Calculated properties

GeSiC (space group I-4m2) / r2SCAN meta-GGA / formation enthalpy: 0.32 eV atom⁻¹
Cd3PCl3 (space group Pm), S substituting for P, 1 in 4 / MACE-MPA-0+D3(BJ) (machine-learned potential) / substitutional energy: -0.83 eV
RbMnO4 (space group Pnma) / PET-OMat-S (machine-learned potential) / atomic volume: 18.8 Å³/atom [experiment: volume = 17.42 Å³/atom (diffraction)]
Pt6Mg5Ca (space group Cmmm), Pb-for-Mg substitution (site 2 of 3), substituted fraction x = 1/15 / HSE06 hybrid DFT / DOS near E_F (about ±0.4 eV): 0.198 states/eV per atom
Ru3Rh2CoAl6 (space group Immm), (001) surface, 12.5 Å film / WC / DOS near E_F (about ±0.2 eV): 0.544 states/eV per atom
TaMo2TiSi4 (space group Pmm2) / HSE06 hybrid DFT / DOS near E_F (about ±0.4 eV): 0.356 states/eV per atom
Ge2SeO3 (space group P21) / HSE06 hybrid DFT / mean bond length at the O site for 2-fold coordination: 1.750 Å / mean bond length at the Se site for 2-fold coordination: 2.330 Å
URuSn (space group P31m), In substituting for Sn, 1 in 9 / AM05 (remark: doubtful: it includes the strain energy of another functional's geometry) / substitutional energy: 0.66 eV
CoCu6Al (space group R-3m) / r2SCAN meta-GGA / DOS near E_F (about ±0.2 eV): 0.336 states/eV per atom / spin polarization near E_F: -10.34 % / maximum local spin moment: 1.926 Bohr magnetons
SnCuAg2Te4 (space group I-42m) / HSE06 hybrid DFT (remark: doubtful: it includes the strain energy of another functional's geometry) / formation enthalpy: -0.17 eV atom⁻¹
Ba5SSe4 (space group Immm), Cl-for-Se substitution (site 2 of 2), substituted fraction x = 1/20 / optB88-vdW (remark: doubtful: it includes the strain energy of another functional's geometry) / substitutional energy: 0.07 eV
PdCo5 (space group P-3m1), (11-20)-oriented surface, 7.6 Å thick layer / r2SCAN meta-GGA / surface energy γ: 2.15 J/m2
SnAs (space group R3m), atomically thin sheet, 3-layer-thick film / rVV10 / cleavage energy E_cl: 0.46 J/m2
Ti2MoCo9 (space group R3m), neutral Co vacancy (site 1 of 3), 36-atom cell, from the pure elements / r2SCAN meta-GGA / E_form: 1.79 eV
GaZnSc2 (space group P4/mmm), Sn-for-Ga substitution, substituted fraction x = 1/8 / r2SCAN meta-GGA / a-axis lattice constant: 4.723 Å / cell length c: 3.360 Å / average bond length at the dopant site (8 nearest neighbors): 2.971 Å / per-atom volume change ΔV/V_0: 1.352 %
Ca3As2P (space group P-62m), neutral As antisite on the P site, 36-atom cell, μ_i = μ_i(pure element) / HSE06 hybrid DFT (remark: doubtful: it includes the strain energy of another functional's geometry) / E_form: 0.02 eV
Pt3RhZr2Si4 (space group P-4m2), Hf-for-Zr substitution, substituted fraction x = 1/8 / HSE06 hybrid DFT / DOS near E_F (about ±0.4 eV): 0.158 states/eV per atom
MnS (space group I-4m2), P substituting for S, 1 in 16 / HSE06 hybrid DFT / calculated widest gap in the density of states around E_F: 1.687 eV / calculated energy gap between occupied and unoccupied states: 0.552 eV / total magnetization of the cell: 1 Bohr magnetons / maximum local spin moment: 4.308 Bohr magnetons
In2Po5 (space group C2/m), atomically thin sheet, 1L / r2SCAN+D4 / directional harmonic mean hole mass ⟨1/m_h*⟩⁻¹: 0.945 m_0
Sc2Te3 (space group P-1), neutral Te vacancy (5-fold site), 30-site supercell, μ_Te at the Te-rich limit / DFT-LDA (remark: doubtful: it includes the strain energy of another functional's geometry) / E_form: 3.67 eV
Cd2P2O7 (space group P-1), neutral P vacancy (site 1 of 2), cell size N_atoms = 44 / N12 / total magnetization of the cell: 1.002 Bohr magnetons / maximum local spin moment: 0.360 Bohr magnetons
Rh7Nb3 (space group C2/m), (100)-oriented surface, 13.7 Å thick layer / DFT (PBEsol) / DOS near E_F (about ±0.2 eV): 0.722 states/eV per atom
ScLiI4 (space group C2/m), atomically thin sheet, 2-layer-thick film / sX-LDA / calculated band gap: 2.34 eV
MgYCuP2 (space group P3m1) / r2SCAN+D3(BJ) / atomic volume: 18.5 Å³/atom